Computed values

When OsSbTe in P2₁/c is calculated with an optimally tuned hybrid with spin-orbit coupling, the theoretical energy band gap is 1.1 eV. When ScAsTe in Pnma is calculated with HSE06 hybrid DFT, the theoretical minimum direct band gap is 0.60 eV. When the (0 1 0) Rb₄HgS₃ surface in Cc is calculated with r2SCAN meta-GGA, the surface energy γ is 0.3 J/m². We ran HSE06 hybrid DFT on NaCaBN₂ in I4̄m2 and found that its theoretical minimum direct band gap is 3.25 eV. We ran r2SCAN+rVV10 on Sn₅Se₆ in C2/m (NSP calculation) and found that its theoretical energy band gap is 0.1 eV. When MnFe6Al3 in P21/m is calculated with r2SCAN meta-GGA, the largest local moment is 3.26 μ_B, the magnetisation μ0M is 1.65 T, the absolute spin polarisation at the Fermi level is 21 % and the E(lowest non-FM order) − E(FM) is 26 meV per magnetic atom. When the (112̄0) PrNiO₃ surface in R3̄c is calculated with r2SCAN meta-GGA, the surface energy γ is 1.4 J/m². We ran r2SCAN meta-GGA on Li₄CdO₃ in R3̄m and found that its density is 4.20 g/cc, its signed distance to the hull of all other phases (positive above) is 1 meV atom⁻¹ and its cohesive energy (E_coh) is 3.79 eV per atom. We ran r2SCAN+U on PtCrO₄ in Cmmm and found that its net magnetization is 0.3 μB per atom. When Hg₃CdS₄ in I4̄2m is calculated with AFQMC on cohesion (against r2SCAN+rVV10), the auxiliary-field quantum Monte Carlo correction to the cohesive energy is -0.10 eV per atom. We ran r2SCAN meta-GGA on Ca₂Cu₃Si₅ in Ibam and found that its net magnetization is 0.0 μB per atom. We ran r2SCAN+rVV10 on GaAsSe in Pnma and found that its density is 5.02 g/cc, its signed distance to the hull of all other phases (positive above) is 35 meV atom⁻¹ and its cohesive energy (E_coh) is 3.38 eV per atom. When Ca₂Ti₃O₈ in C2/m is calculated with GW (G₀W₀@r2SCAN), the theoretical energy band gap is 4.9 eV. We ran r2SCAN meta-GGA on the (1 2 0) AgCu₂PS₄ surface in Pmn2₁ and found that its surface energy γ is 0.2 J/m². We ran r2SCAN+rVV10 on tellurium tetrafluoride in P2₁2₁2₁ and found that its volume is 14 Å3/atom. In the lab, it shows a volume of 16.07 Å³/atom (diffraction). When LaRuSi₃ in I4mm is calculated with r2SCAN meta-GGA, the heat of formation is -0.7 eV per atom.